First-principles data

- fluorite CdF₂: r2SCAN meta-GGA v_L 5.01 km s⁻¹, Debye temp. 327 K; vs experimental value: longitudinal speed of sound = 4.838 km/s (fluorite, 295 K, Hill average of single-crystal constants, ultrasonic pulse), Debye temperature = 328 K
- YB₆ (Pm-3m): LAK v_L 8.86 km s⁻¹, shear-wave speed 4.77 km s⁻¹, Debye temp. 670 K; vs experimental value: Debye temperature = 706 K (CaB6-type cubic, single crystal, calorimetric, low-temperature specific heat)